First-principles data

Ca3BN3 (P4/mmm); strained cells' levels (r²SCAN, without spin-orbit coupling); DP constant for holes: 2.9 eV
La2Fe2Se5 (lanthanum iron selenide) (Cmc21, orthorhombic), (010) face; DFT-r2SCAN; specific surface energy: 0.40 J/m^2
Ba2MnO4 (I4/mmm); DFT-r2SCAN; elastic shear modulus: 56 GPa; Young's modulus of elasticity: 144 GPa
Rh7Sn (P4/mmm); DFT-r2SCAN; magnetic moment per atom: 0.00 μB per atom
Bi2Ge2S5 (P-3m1, trigonal); r²SCAN+rVV10, without spin-orbit coupling, over all directions; CBM effective mass: 0.27 mₑ
MgRhSn2 intermetallic (P42/mnm, tetragonal); DFT-r2SCAN; density ρ: 6.77 g/cm³; crystal binding energy relative to isolated atoms: 3.73 eV per atom; DOS at EF: 0.246 per eV per atom
PbBi2Se4 (R-3m); r²SCAN+rVV10, without spin-orbit coupling, over all directions; CBM effective mass: 0.20 mₑ
Ca2GaSi3 (calcium gallium silicide) (Imm2, orthorhombic); DFT-r2SCAN; r2SCAN Fermi-surface spread of the superconducting gap Δk, including any spin-orbit correction: 57 %; r2SCAN London penetration depth λL in the clean limit, including any SOC correction: 57 nm; coherence length ξ of the defect-free superconductor from r2SCAN, with any correction for spin-orbit interaction: 317 nm; r2SCAN λ⟨ω²⟩ with spin-orbit correction where applied: 280 meV²; logarithmic average phonon frequency ω_log in r2SCAN, including any spin-orbit correction: 15.0 meV
BaGeTeO6 (P-6c2); DFT-HSE06; computed minimum direct energy gap: 5.36 eV
Zn3TeS2 (Fdd2, orthorhombic); derived from AMSET without the carriers' screening of phonons (r²SCAN's bands fitted to HSE06's, with spin-orbit coupling), and from the phonons' Boltzmann equation (r²SCAN+rVV10); n-type zT_max at 600 K with κ_lat extrapolated from 300 K: 0.050
Ni(BF4)F (C2/c); DFT-r2SCAN; density ρ: 3.38 g/cm³; energy relative to competing phases: 4 meV per atom; crystal binding energy relative to isolated atoms: 4.82 eV per atom
Th3N4 (thorium(IV) nitride) (R-3m, rhombohedral); DFT-r2SCAN; density ρ: 10.50 g/cm³; energy relative to competing phases: -234 meV per atom; crystal binding energy relative to isolated atoms: 7.12 eV per atom [experimental value: density = 10.54 g/cm³ (Al4C3 type, 298 K, X-ray density, X-ray powder diffraction)]
LaS2 (lanthanum disulfide) (Pnma, orthorhombic); DFT-r2SCAN; computed VBM–CBM gap: 0.92 eV
AgHg2InSe4 (silver mercury indium selenide) (I-42m, tetragonal); r²SCAN+rVV10; bulk modulus B0: 51 GPa
Li2BeSiO4 (lithium beryllium silicate) (Pc, monoclinic); DFT-r2SCAN; cell volume per atom: 8.8 Å³ per atom [experimental value: volume = 8.88 Å³/atom (diffraction)]
NaCuSe2 (P21/c); r²SCAN+rVV10; bulk modulus B0: 38 GPa
powellite (calcium molybdate), (112) face; r²SCAN+rVV10; specific surface energy: 0.80 J/m^2
Ag2Ga2Te3S (C2); AMSET without the carriers' screening of phonons (r²SCAN's bands fitted to HSE06's, with spin-orbit coupling); AMSET thermopower at n = 10¹⁹ cm⁻³ and T = 600 K: -150 uV/K; polar optical phonon scattering rate of electrons in the pure crystal at 600 K: 40.8 per ps; relative contribution of polar optical phonons to electron scattering in the pure crystal at 600 K: 92 %; electron conductivity σn at 600 K (10¹⁹ electrons/cm³, AMSET): 274 S/cm
MgAl2O4 (Fd-3m), temperature: 300; Boltzmann equation in PET-OMat, on a structure that the potential relaxed and DFT didn't; average κL at room temperature (MLIP, BTE): 29.14 W/mK; lattice thermal conductivity (LTC) along the highest-LTC direction, MLFF-based BTE, 300 K: 29.14 W/mK; min. principal κL (300 K, BTE, MLIP): 29.14 W/mK; κL anisotropy (max/min) at room temperature from the phonon BTE with an ML potential: 1.00; average lattice thermal conductivity without isotope scattering at room temperature from the Boltzmann transport equation with a machine-learned interatomic potential: 29.50 W/mK; average phonon linewidth as a percentage of frequency at room temperature from a BTE calculation with a machine learning potential (MLP): 0.91 % [experimental value: thermal conductivity = 14.6 W/(m K) (spinel, 300 K)]
SrCu3As2 (C2/m); DFT-r2SCAN; magnetic moment per atom: 0.00 μB per atom
C15 TiCr2; Meep, on r²SCAN; dense-line contrast of the mask: 91.9 %; mask-induced best-focus difference between two pitches: 15.0 nm
Sc4Ag3Zn (P4/mmm); DFT-PBEsol; magnetic moment per atom: 0.00 μB per atom
ordered CdSe0.25S0.75 (Pmn21, orthorhombic); perturbation theory (r²SCAN); ε∞ used in AMSET: 5.6
MgCN2 (magnesium cyanamide) (R-3m, rhombohedral); r²SCAN's bands fitted to HSE06's (with spin-orbit coupling); band gap used in the calculation (HSE06 with spin-orbit coupling): 5.05 eV
Mg5VO6 (magnesium vanadium oxide) (C2/m, monoclinic), temperature: 300; Boltzmann equation in r²SCAN (remark: without scattering by spins); mean κ_lat at room temperature obtained by solving the phonon Boltzmann equation with r2SCAN force constants: 29.98 W/mK; r2SCAN phonon thermal conductivity κph in the direction of poorest heat conduction at room temperature: 26.59 W/mK; maximum-to-minimum directional phonon thermal conductivity ratio at room temperature from the r²SCAN functional: 1.32
La3CI5 (P-1, triclinic); DFT-HSE06; Heyd–Scuseria–Ernzerhof (HSE06) energy gap Eg: 0.55 eV
Rb2AlF5 (rubidium pentafluoroaluminate) (P4/mmm, tetragonal); DFT-r2SCAN; ΔEf: -3.52 eV per atom
KAlSiO4 (P31c, trigonal); DFT-HSE06; computed VBM–CBM gap: 6.30 eV
Sc5Ge3 (scandium germanide) (P63/mcm, hexagonal); phonons alone in PBEsol, at 300 K; electronic mean free path ℓ at room temperature: 4.2 nm
Mo5B3 (I4/mcm); DFT-r2SCAN; density ρ: 9.05 g/cm³; energy relative to competing phases: 24 meV per atom; crystal binding energy relative to isolated atoms: 6.21 eV per atom; DOS at EF: 0.48 per eV per atom
Y3NiGa10 intermetallic (Pmmm, orthorhombic); DFT-r2SCAN; density ρ: 6.50 g/cm³; energy relative to competing phases: -9 meV per atom; crystal binding energy relative to isolated atoms: 3.84 eV per atom; DOS at EF: 0.22 per eV per atom
Hf3NbC2N2 (R-3m); DFT-r2SCAN; 300 K resistivity of 8-nm-wide square nanowires calculated with the r²SCAN functional: 30.5 μΩ-cm